DFT results

YGe3O6H3 (space group R3m) (on the lattice of ScGe3O6H3) was studied in PBEsol, where its calculated lowest direct bandgap equals 2.094 eV.
Au1 Te2 Y1 (space group R-3m, rhombohedral) was studied in HSE06, where its calculated lowest direct bandgap equals 1.511 eV.
Within HSE06+D3(BJ), AgS2TaO7 (space group Cmcm) (+1.6% biaxial strain in the (100) plane, other dimensions held) is found to have a calculated lowest direct bandgap of 3.641 eV.
vacancy-ordered double perovskite cesium hexachloroplatinate (space group Fm-3m, cubic) (uniaxial strain ∥ [110]: +1.6%) was studied in GW (G0W0@r2SCAN), where its calculated lowest direct bandgap equals 4.561 eV. Experiment gives unstrained Cs2PtCl6 (Fm-3m) an optical gap of 2.16 eV (powder).
C6 Cl4 S4 (space group P21/c, monoclinic) ([001] axis strained by +2.4%, remaining dimensions unchanged) was studied in rVV10, where its calculated lowest direct bandgap equals 0.991 eV.
Al1 As2 B4 P3 (space group R3m, rhombohedral) was studied in HSE06, where its calculated lowest direct bandgap equals 2.487 eV.
C8H7BrO2 (space group P-1, triclinic) was studied in HSE06+D3(BJ), where its calculated lowest direct bandgap equals 3.503 eV.
Ba2 Br1 Ga1 O3 (space group P4/nmm, tetragonal) was studied in HSE06, where its calculated lowest direct bandgap equals 3.564 eV and its hole conductivity effective mass (directional harmonic mean) equals 1.768 m_0.
Within HSE06@PBE, Al2 Ge1 N4 Zn1 (space group Pm, monoclinic) (constrained to the ZnAl2SnN4 lattice) is found to have a calculated lowest direct bandgap of 2.468 eV.
neon (space group Fm-3m, cubic) was studied in DD-r2SCANH, where its calculated lowest direct bandgap equals 22.73 eV. Experimentally, Ne (Fm-3m) has a band gap of 21.58 eV (at an unstated temperature, by optical transmission, on a film).
Al4 As5 In2 Sb1 (space group P3m1, trigonal) was studied in TM, where its calculated lowest direct bandgap equals 0.662 eV.
Cs2 H6 Ni1 Pd1 (space group P-3m1, trigonal) was studied in r2SCAN, where its calculated lowest direct bandgap equals 0.472 eV.
S7 Sn1 Y4 (space group P-3m1, trigonal) was studied in LDA, where its calculated lowest direct bandgap equals 1.410 eV.
Cu1 S7 Sc3 Si1 (space group P63, hexagonal) was studied in HSE06 (remark: doubtful: the k-points may have missed a band edge, or a crossing of bands), where its calculated lowest direct bandgap equals 2.607 eV.
C4H5N3O5 (space group P-1, triclinic) was studied in DSH, where its calculated lowest direct bandgap equals 5.447 eV.
Within r2SCAN+D3(BJ), C8H4Sb2 (space group P21/c, monoclinic) is found to have a calculated lowest direct bandgap of 0.820 eV.
Within HSE06+D3(BJ), C16H14IN3Se2 (space group P1) is found to have a calculated lowest direct bandgap of 3.618 eV.
Br1 C1 N1 (space group Pmmn, orthorhombic) was studied in r2SCAN, where its calculated lowest direct bandgap equals 5.565 eV.
Within WC, Cd5SeTe4 (space group I-4m2) is found to have a calculated lowest direct bandgap of 0.432 eV. As measured, Cd5SeTe4 (alloy, F-43m) has a band gap of 1.43 eV (photoluminescence).
Rn (space group Im-3m, cubic) (under 6 GPa) was studied in HSE06+D3, where its calculated lowest direct bandgap equals 5.710 eV.
Al7 P6 Sb1 (space group Cm, monoclinic) was studied in evGW0@r2SCAN, where its calculated lowest direct bandgap equals 1.489 eV.
Within HSE06, spinel cadmium aluminate (space group Fd-3m, cubic) (under 4 GPa) is found to have a calculated lowest direct bandgap of 4.614 eV and a hole conductivity effective mass (directional harmonic mean) of 0.798 m_0.
Al4 In2 P1 Sb5 (space group Cm, monoclinic) ((001)-plane biaxial strain: -2.4%) was studied in r2SCAN, where its calculated lowest direct bandgap equals 0.729 eV.
Br4 Hg1 In1 (space group P-1, triclinic) (constrained to the HgGaBr4 lattice) was studied in GW (G0W0@r2SCAN), where its calculated lowest direct bandgap equals 4.146 eV.
Ba1 O9 Sr2 Ti3 (space group P4/mmm, tetragonal) ((100) in-plane biaxial strain of +3%, no out-of-plane cell relaxation) was studied in HSE06, where its calculated lowest direct bandgap equals 3.399 eV.
NaNbWO6 (space group P-421m) (+1% biaxial strain in the (001) plane) was studied in HSE06, where its calculated lowest direct bandgap equals 3.921 eV, its E_strained − E_unstrained equals 2.026 meV per atom and its mean in-plane normal stress in the tension-positive convention equals 2.874 GPa.
GeSn2S4Se2 (space group C2/m) was studied in HSE06+D3, where its calculated lowest direct bandgap equals 1.573 eV.
Al4NPAs2 (space group P3m1) was studied in LAK, where its calculated lowest direct bandgap equals 0.466 eV.
Within B1WC, Cu4P3S4 (space group P-1) (-2.4% biaxial strain in the (001) plane) is found to have a calculated lowest direct bandgap of 2.286 eV.
K3 Se1 Ta1 Te3 (space group R3m, rhombohedral) was studied in revM11, where its calculated lowest direct bandgap equals 6.227 eV.
C18H4Cl4As4S4 (space group P-1, triclinic) (under 2 GPa) was studied in r2SCAN+D3(BJ)-ATM, where its calculated lowest direct bandgap equals 1.051 eV.
BiNbO4 (space group Cmc21) (+1% uniaxial strain along [010]) was studied in HSE06, where its calculated lowest direct bandgap equals 3.930 eV. In experiments on unstrained BiNbO4 (P-1), the band gap is 3.36 eV (powder, diffuse reflectance).